Simulation summary

* CaIn2O4 in Cmcm: DFT-LDA ΔHf -2.25 eV atom⁻¹
* NbCrCo in Imma, at 3 gigapascals: GGA-PBEsol lowest optical phonon frequency at Γ (imaginary shown as negative) 123.3 cm^-1
* silica in Ima2: HSE theoretical bandgap 7.43 eV; vs measured: SiO2 (phase not stated): band gap 8.8 eV
* CuCd₂GaTe₄ in I4̄2m: r2SCAN0 theoretical Eg (direct) 2.104 eV
* ScTiCu₄SiAl in P4/mmm: PET-OMAD-S (machine-learned potential) ΔHf -0.35 eV atom⁻¹
* Zr2CSb in P63/mmc: MACE-MPA-0 (machine-learned potential) ΔHf -0.83 eV atom⁻¹
* BaSe₂S in P4̄2₁m, uniaxial strain ε = -1% along [100]: HISS lowest optical phonon frequency at Γ (imaginary shown as negative) 64.38 cm^-1
* Ti₆O in P3̄1m, +1% equibiaxial strain in (112̄0): PBEsol+DMFT largest lasting magnetic moment of any d shell in the paramagnetic regime 0.135 Bohr magnetons, highest instantaneous on-site magnetic moment of the d electrons 1.652 Bohr magnetons, mass enhancement m*/m 1.255
* cotunnite HfO2 in Pnma, +2.4% biaxial strain in the (001) plane: r²SCAN mean atomic volume 10.2 Å3/atom; vs measured: unstrained HfO2 (P21/c): volume 11.53 Å³/atom (diffraction)
* HfZr4 in Immm: GGA-PBEsol lowest optical phonon frequency at Γ (imaginary shown as negative) 73.72 cm^-1
* TiCu₄Al₃ in P4/mmm: HSE mean atomic volume 13.5 Å3/atom
* ordered Hf₀.₅Zr₀.₅Mn₂ in F4̄3m, uniaxial strain ε = -0.5% along [110]: PET-OMat-S (machine-learned potential) energy relative to the unstrained structure 0.104 meV atom⁻¹, σ (uniaxial, tension positive) -0.442 GPa